| crystal | space group | functional | average volume per atom [Å^3/atom] | measured |
|---|---|---|---|---|
| orthorhombic LaSb$_2$ | Cmce | PBE | 31.0 | - |
| monoclinic TaNbS$_3$Se | Pm | PBE+D3(BJ) | 19.5 | - |
| Mo6C5 | C2/m | PBEsol | 11.0 | - |
| orthorhombic NiTiSi | - | r2SCAN | 13.0 | volume = 13.19 Å³/atom (diffraction) |
| cubic SnPbCs$_2$Cl$_6$ | Fm$\bar{3}$m | PBEsol | 34.3 | - |
| tetragonal Al$_8$As$_3$PSb$_4$ | I$\bar{4}$m2 | PET-MAD-S 1.6 (machine-learned potential) | 25.8 | - |
| orthorhombic Cd$_2$Ca$_2$SbAsI$_2$ | Fmm2 | WC | 39.3 | - |
| CdZnTe2 | R3m | bond-order (force field) | 30.7 | - |
| orthorhombic Al$_2$Ga$_2$InP$_5$ | Imm2 | PBEsol | 21.2 | - |
| rhombohedral PtCo$_3$Si$_4$ | R3 | MACE-MPA-0 (machine-learned potential) | 11.7 | - |
| rhombohedral In$_2$TeSe | R3m | r²SCAN+D4 | 32.9 | - |
| TaNbN2 | P-6m2 | PET-OMAD-S (machine-learned potential) | 10.7 | - |